Calculated properties

Compound, Symmetry, System, Functional, Remark, Result, experimental value
Li7Cu, Cmmm, on the lattice of Ag7Cu, HSE06 hybrid DFT, -, computed band gap 0.0 eV, -
TiNi2Pd, "P4/mmm, No. 123", -, r²SCAN+SOC, -, density of states within about 0.2 eV of the Fermi level 0.464 states/eV per atom, -
MgLaCuAsP, Cm, -, HSEsol, -, computed band gap 0.9 eV, -
CdGaSbTe, "R3m, No. 160", -, DFT (PBEsol), -, formation energy -0.2 eV/atom, -
VSeTe, "P3m1, No. 156", -, HSE06 hybrid DFT, -, computed band gap 0.0 eV, -
SrAu2Sn2, "P4/nmm, No. 129", -, N12, -, volume 25 Å³/atom, -
MoPSb, "Cmc21, No. 36", ε_biax = -0.8% in the (100) plane, DFT (PBEsol), -, "density of states within about 0.2 eV of the Fermi level 0.228 states/eV per atom; energy relative to the unstrained cell 2.204 meV/atom; mean in-plane stress, positive in tension -2.415 GPa", -
IrGa, "Pnma, No. 62", -, MS0, -, formation energy -0.3 eV/atom, "IrGa (Pm-3m): formation enthalpy -0.449 eV per atom (give or take 0.019, by direct synthesis calorimetry)"
VNb2Pt2S10, "P-3m1, No. 164", -, SCAN+rVV10, -, net magnetic moment 0.1 μB/atom, -
Rb2VF4, I4/mmm, spins parallel, DFT-LDA, -, largest spin moment on one atom 2.623 μB, -
NiRh2Ti3, "P-3m1, No. 164", -, PET-OMat-S (machine-learned potential), -, volume 15 Å³/atom, -
Ti3NbRu2, "P4/mmm, No. 123", -, r2SCAN meta-GGA, -, bulk modulus 187 GPa, -
CoRhAu, P4/nmm, -, MACE-MPA-0 (machine-learned potential), without LO-TO splitting, highest zone-center phonon frequency 204 cm-1, -
stannite Cu2CdSnSe4, I-42m, -2% uniaxial strain along [100], DFT (PBEsol), -, volume 24 Å³/atom, unstrained Cu2CdSnSe4 (I-42m): volume 24.26 Å³/atom (diffraction)
Y4Zn3Ga, "R-3m, No. 166", at p = 3 GPa, DFT (PBEsol), -, volume 21 Å³/atom, -
TiNbCo2Si4, "P-4m2, No. 115", -, HSE06 hybrid DFT, "doubtful: the average over energy may be far from the value at the Fermi level itself, and can even change the other way", density of states within about 0.2 eV of the Fermi level 0.449 states/eV per atom, -
InCrFCl2, P4/mmm, spins up-up-down, DFT-LDA, -, net magnetic moment 0.3 μB/atom, -
PtMn7, P-6m2, -, PBEsol+DMFT, -, computed band gap 0.0 eV, -
Ni3Mn3Ga2, "Pmmm, No. 47", -, r2SCAN meta-GGA, not the ground state, net magnetic moment 1.6 μB/atom, -
Pd5AuBi4, Immm, at 2 GPa, r2SCAN meta-GGA, -, volume 21 Å³/atom, -
CaMgTi4O10, "Amm2, No. 38", -, MACE-MPA-0 (machine-learned potential), -, volume 14 Å³/atom, -
tungstenite (tungsten(IV) sulfide), "P63/mmc, No. 194", under +2.4% shear between [1-100] and [0001], GFN1-xTB (tight binding), doubtful: it relaxed to a cell whose proportions differ from the given one's by over 8%, computed smallest direct gap 2.150 eV, "unstrained WS2 (P63/mmc): smallest direct gap 2.0 eV (300 K, A exciton transition energy, exciton binding not added)"
PbCd3S3Se, "R3m, No. 160", at p = 6 GPa, PET-OMAD-S (machine-learned potential), -, volume 25 Å³/atom, -
Cu2Cd3Sn, "Cmmm, No. 65", -, DFT (PBEsol), without LO-TO splitting, highest zone-center phonon frequency 159 cm-1, -